Calculated properties

Q: What does PET-OMat-S (machine-learned potential) give for full-Heusler Co2MnSi?
A: The volume per atom is 11.2 Å³ per atom.
As measured, it has a volume of 11.09 Å³/atom (diffraction).

Task: estimate the rVV10 result for CoAg2NiAl4 (#47).
Answer: volume per atom 14.4 Å³ per atom